Measurements on K5AuO2I2 (Pbam) at ambient pressure find a volume of 27.84 Å³/atom (diffraction). At the DFT-PBEsol level, orthorhombic K₅AuO₂I₂ (Pbam) (pressure: 4 GPa) shows a V/N of 23.9 Å³/atom.

At the DFT (LDA) level, tetragonal Ba₃Zr₂SnO₉ (P4/mmm) (pressure: 3 GPa) shows a V/N of 13.9 Å³/atom.

Experimentally, Cd3P2 (Pn-3m) has a volume of 22.25 Å³/atom (diffraction). According to DFT-PBE, Cd3P2 (Ia-3) has a V/N of 24.2 Å³/atom.

According to PET-OMat-S (machine-learned potential), monoclinic CdZnW₂O₈ (P2) has a V/N of 12.4 Å³/atom.

At the PET-OMAD-S (machine-learned potential) level, tetragonal Zn₄GeSi₃N₈ (P4̄) shows a V/N of 10.5 Å³/atom.

Measurements on LiTaO3 (R3c) find a volume of 10.56 Å³/atom (diffraction). According to AM05, LiTaO3 (P4/mbm) has a V/N of 11.3 Å³/atom.

At the rev-vdW-DF2 level, PbSnZnS3 (P3m1) shows a V/N of 22.9 Å³/atom.

According to PET-MAD-S 1.6 (machine-learned potential), monoclinic BST50 (Cm) (-0.5% [100] uniaxial strain) has a V/N of 12.4 Å³/atom.